Simulation summary

Ba2NiF6 [P-3m1], (0001) surface, 9.0 Å film; DFT (PBEsol); computed band gap 1.73 eV
Ru7Ir3 [P-6m2], copper-on-ruthenium substitution (site 1 of 4), 4.76% Cu substitution; HSE12s; density of states within about 0.4 eV of the Fermi level 0.691 states/eV per atom
Ti3CoS6 [R-3], neutral titanium-site vacancy (site 1 of 2), 30-site supercell; mTASK (remark: doubtful); spin polarisation near the Fermi level -10.36 %; net spin moment of the cell 2.067 μB
Cs4Zn3CdAs4 [I-42m]; PET-OMAD-S (machine-learned potential); shear modulus (Hill average) 17.19 GPa; Young's modulus (Hill average) 40.81 GPa; highest zone-centre vibration of the computed cell 193.7 cm⁻¹; energy of mixing from CsCdAs and CsZnAs in the P4/nmm structure 8.349 meV/atom; Poisson's ratio (Hill average) 0.187; longitudinal speed of sound in a polycrystal 2.830 km/s
Zr4SnC2Sb [P-6m2], neutral H interstitial, 32-atom cell; r2SCAN meta-GGA; density of states within about 0.4 eV of the Fermi level 0.400 states/eV per atom
YScCSe [P6_3mc], neutral selenium-site vacancy, 32-site supercell; r2SCAN meta-GGA; density of states within about 0.4 eV of the Fermi level 0.238 states/eV per atom
Hg3ZnS4(010) surface [Cm], thickness t = 8.1 Å; DFT (PBEsol); surface energy 0.26 J/m²
AgPd2AuO4 [P2/m]; r2SCAN meta-GGA; lattice constant a 6.329 Å; lattice constant b 3.031 Å; lattice constant c 6.332 Å
Pt2NiCuAl6(11-20) surface [P3m1], thickness t = 6.2 Å; r2SCAN meta-GGA; mean distance to the nearest neighbour 2.465 Å; distance between the film's outermost nuclei 4.369 Å; shortest distance between two atoms 2.375 Å
Cu2HgGeS3Se [Cm], Ga substituting for Hg, 1 in 4; HSE06 hybrid DFT (remark: doubtful); net spin moment of the cell 0.250 μB; largest spin moment on one atom 0.044 μB
Pt5Se8Te2 [P-1], sulfur-on-selenium substitution (site 1 of 4), 1 out of 16; rVV10; substitution energy -0.12 eV
Co2Si [Pnma]; DFT (PBEsol); lattice constant a 4.807 Å; lattice constant b 3.670 Å; lattice constant c 6.973 Å [measured: a = 4.906, b = 3.729, c = 7.09 Å (powder, Guinier X-ray diffraction, on the paper's own axes)]
IrAsTe [P21/c], (001) surface, 12.4 Å film; HISS+SOC; computed band gap 0.89 eV
CaCu2Al2(100) surface [P4/nmm], thickness t = 4.1 Å; HSE06 hybrid DFT (remark: doubtful: it includes the strain energy of another functional's geometry); surface energy 1.07 J/m²
rhombohedral GeTe, sodium-on-germanium substitution, 1 out of 16; HSE06 hybrid DFT; computed widest gap near the Fermi level 0.840 eV; computed gap between filled and empty levels 0.000 eV [measured: undoped GeTe (R3m): optical gap = 0.5 eV]
HfPt4S2Se8 [Cm], nanosheet, thickness of 2 layers; r²SCAN+D3(BJ) (remark: doubtful); ionization potential 5.44 eV